First-principles data

Task: estimate the DFT (PBEsol) result for VCrP8 [C2].
Answer: volume 14.9 Å³/atom

Q: What does r2SCAN meta-GGA give for IrLa<sub>2</sub>O<sub>5</sub> [I4/m, No. 87] (at 10 GPa)?
A: The density of states within about 0.4 eV of the Fermi level is 0.549 states/eV per atom.

Q: What does SevenNet-l3i5 (machine-learned potential) give for AlYO<sub>2</sub>S [P4mm, No. 99]?
A: The lowest optical phonon at the zone centre (negative if imaginary) is 201.7 cm⁻¹.

Q: What does r2SCAN+D3(BJ) give for SiBr3 [R-3] (remark: doubtful: two programs disagree under rev-vdW-DF2)?
A: The mean electron mass is 1.44 m_e.

When Bi2Te3 (R-3m) is measured, the formation enthalpy is -18.75 kcal/mol (298 K, thermochemical measurement).
Task: estimate the r2SCAN+D3(BJ) result for Bi2Te3 [C2/m].
Answer: energy of formation -0.26 eV/atom

Q: What does PET-OMat-S (machine-learned potential) give for Hg<sub>5</sub>Cd<sub>2</sub>S<sub>4</sub>Se<sub>3</sub> [R3m, No. 160] (remark: without LO-TO splitting)?
A: The top optical phonon is 258 cm-1.

Task: estimate the TASK result for CoRb<sub>3</sub>H<sub>6</sub> [Fm-3m, No. 225] (+1.2% biaxial strain in the (111) plane).
Answer: onset of strong absorption (10 per μm) 5.282 eV, reflectance at 589 nm 7.209 %, refractive index at 589 nm 1.734, extinction coefficient at 589 nm 0.000, refractive index at 193 nm 1.068 and extinction coefficient at 193 nm 1.654

Q: What does MACE-MPA-0 (machine-learned potential) give for MnGe2SSe2 [Imm2] (remark: without LO-TO splitting)?
A: The top optical phonon is 198 cm-1.

Q: What does DFT-LDA give for CuNaSe [P6<sub>3</sub>/mmc, No. 194]?
A: The bulk modulus is 49 GPa.

Task: estimate the MACE-MPA-0+D3(BJ) (machine-learned potential) result for Cd<sub>2</sub>Pb<sub>2</sub>S<sub>3</sub>Se [R3m, No. 160] (remark: without LO-TO splitting).
Answer: top optical phonon 271 cm-1

Q: What does TM give for Sn<sub>6</sub>Si<sub>3</sub>C [I-4m2, No. 119] (remark: doubtful: it includes the strain energy of another functional's geometry)?
A: The energy of formation is 0.37 eV/atom.

Q: What does HSE06 hybrid DFT give for Hg<sub>3</sub>Mg<sub>3</sub>Se<sub>5</sub>Te [P3m1, No. 156]?
A: The energy of formation is -0.82 eV/atom.

Experimentally, BaSnO3 (Pm-3m) has a volume of 13.87 Å³/atom (diffraction).
Task: estimate the HSE06 hybrid DFT result for barium stannate [R-3, No. 148].
Answer: volume 16.1 Å³/atom

Q: What does DFT-LDA give for Ga<sub>4</sub>ScZr [P6/mmm, No. 191]?
A: The volume is 16.5 Å³/atom.

Task: estimate the r2SCAN meta-GGA result for Sn<sub>2</sub>Cd<sub>4</sub>S<sub>3</sub>Se<sub>3</sub> [Cm, No. 8].
Answer: elastic Debye temperature 251.9 K

Q: What does r2SCAN meta-GGA give for Ti3CrC4 [R-3m]?
A: The density of states within about 0.2 eV of the Fermi level is 0.316 states/eV per atom, the spin polarisation near the Fermi level is 51.56 % and the largest spin moment on one atom is 1.883 μB.